First-principles data

When Be1 Pt3 Zr5 (space group P63/mcm) is calculated with r²SCAN, the ΔHf is -0.75 eV atom⁻¹.
When Cs2 La1 Na1 P2 (space group P21/m) is calculated with HSE, the calculated min. direct gap is 2.00 eV.
We ran the learned potential PET-MAD (on structures that it relaxed and DFT didn't) on lithium orthotellurate (space group R-3) (ion: Li, by: vacancy) and found that its activation energy for Li vacancy hopping (machine-learned force field) is 0.48 eV and its Li vacancy migration barrier for 3D diffusion (machine-learning potential) is 0.56 eV.
When Cl6 Hg1 Re1 (space group C2) is calculated with r2SCAN+rVV10, the net spin moment is 0.00 Bohr magnetons per atom.
Experiment gives Al1 F1 Na1 O4 P1 (C2/c) a volume of 10.22 Å³/atom (diffraction). When Al1 F1 Na1 O4 P1 (space group C2/c) is calculated with r²SCAN, the cell volume per atom is 10.2 Å^3/atom.
As measured, Fe1 O3 Sc1 (R3c) has an ordered moment of 3.71 μB (for Fe, roughly, at 5 K). When Fe1 O3 Sc1 (space group Pnma) is calculated with r2SCAN+rVV10, the maximum magnetic moment on an individual atom is 3.66 μB, the magnetic polarization J is 0.00 T and the FM stabilisation energy against the most favourable competing order is -279 meV per magnetic atom.
When Bi2O2(SeO3) (space group Cc) is calculated with r²SCAN, the net spin moment is 0.00 Bohr magnetons per atom.
We ran r²SCAN on Be2 C1 N1 Ti1 (space group P-3m1) and found that its density is 3.87 g/cm³, its decomposition energy ΔEd (compound minus competing phases) is 136 meV/atom, its cohesive energy is 5.81 eV atom⁻¹ and its density of states at the Fermi level is 0.34 per eV per atom.